DFT results

## epsilon-Ag3Sn
PBE+D3(BJ) results
remark: doubtful: it includes the strain energy of another functional's geometry
energy of formation: -0.04 eV/atom
measured: formation enthalpy = -18.8 kJ/mol (extrapolated from measurements at 327 to 427 K, at 298 K, by electromotive force measurements)

## In2Ga2Te3Se, sheet
PBEsol results
remark: doubtful
ionization energy: 5.39 eV

## hcp Ru (P63/mmc), (0001) slab, 10.7 Å thick film
PBE results
mean distance to the nearest neighbour: 2.612 Å
distance between the film's outermost nuclei: 8.455 Å
shortest distance between two atoms: 2.597 Å

## Mg2AsI (R3m), (11-20) surface, 8.9 Å film
PBE results
ionization energy: 5.08 eV

## HfZrAs4 (Pmn21), (100) surface, 7.3 Å film
vdW-DF-C09 results
remark: doubtful
density of states within about 0.2 eV of the Fermi level: 0.213 states/eV per atom

## β-NiS, neutral Ni interstitial (Ni_i), supercell size: 30 atoms, chemical potential limit: Ni-rich
PBE results
remark: doubtful: it includes the strain energy of another functional's geometry
defect formation energy: 1.10 eV

## S1 Se1 Zn2 (I-42m), S-site P (P_S) (site 2 of 2), 25% P doping
PBEsol results
lattice constant a: 5.426 Å
lattice constant c: 22.52 Å
mean distance from the doped site to its 4 nearest neighbours: 2.312 Å
change in volume per atom: 0.086 %

## Cd3 Mg1 O4 (P-43m), neutral Cd interstitial (Cd_i), 32-atom host supercell, chemical potentials taken from the elemental phases
PBEsol results
remark: doubtful
defect formation energy: 1.82 eV

## Hg5 S4 Te1 (I-4m2)
optB86b-vdW results
remark: doubtful: it includes the strain energy of another functional's geometry
energy of formation: -0.15 eV/atom

## Au1 Co3 (Pm-3m)
PBE results
density of states within about 0.2 eV of the Fermi level: 1.014 states/eV per atom
mean Fermi velocity: 3.503 10⁵ m/s
spin polarisation near the Fermi level: -74.07 %
largest spin moment on one atom: 1.785 μB

## Al2 As2 In1 P1 (P3m1), neutral In antisite on the P site (In_P), 54-atom supercell
r²SCANh results
remark: doubtful
calculated widest gap near the Fermi level: 0.719 eV
calculated gap between filled and empty levels: 0.719 eV
net spin moment of the cell: 2 μB

## rock-salt MgSe (Fm-3m), (110) surface, 9.7 Å film
HSE06 results
calculated band gap: 1.61 eV
measured: bulk MgSe (zincblende, F-43m): band gap = 4.0 eV